Computed values

According to r2SCAN, WV3C4 [Fmm2] has a volume per atom of 9.6 Å^3/atom.

According to PBEsol, Li2NiO3 [C2/m] has a volume per atom of 7.9 Å^3/atom.

According to r²SCAN+rVV10, ScZrPSe [R3m] has a volume per atom of 19.5 Å^3/atom.

According to LDA, ordered NaTa0.5Nb0.5O3 [R3] has a volume per atom of 11.5 Å^3/atom.

According to HSE06, TlCO2H [Pnna] has a volume per atom of 17.6 Å^3/atom.

According to PBEsol, In5Hf2Lu [Cmmm] has a volume per atom of 21.9 Å^3/atom.

According to PET-OMAD-S (machine-learned potential), Zr4Mg5 [I4/mmm] has a volume per atom of 22.2 Å^3/atom.

At the r2SCAN level, InZn2Mg3 [P4/mmm] shows a volume per atom of 19.2 Å^3/atom.

At the rev-vdW-DF2 level, orthorhombic Sb2Se3 [Pnma] shows a volume per atom of 27.4 Å^3/atom. Experiment gives it a volume of 27.09 Å³/atom (diffraction).

At the r2SCAN level, WBaO3 [Pm-3m] shows a volume per atom of 13.3 Å^3/atom.

At the PET-MAD-S 1.6 (machine-learned potential) level, Al4InCd3Sc4Ag4 [Immm] shows a volume per atom of 19.3 Å^3/atom.

At the PBEsol level, MnCrVTi [P4mm] shows a volume per atom of 12.3 Å^3/atom.

According to r2SCAN, Au2NiSc3 [P-3m1] has a volume per atom of 18.3 Å^3/atom.

According to r2SCAN, ReRb2Br6 [Fm-3m] (remark: not the ground state) has a volume per atom of 32.9 Å^3/atom.

At the MACE-MPA-0 (machine-learned potential) level, AlCu5Pt4 [P-1] shows a volume per atom of 13.6 Å^3/atom.

At the SevenNet-l3i5 (machine-learned potential) level, Sc3YAs4 [Cmmm] shows a volume per atom of 21.8 Å^3/atom.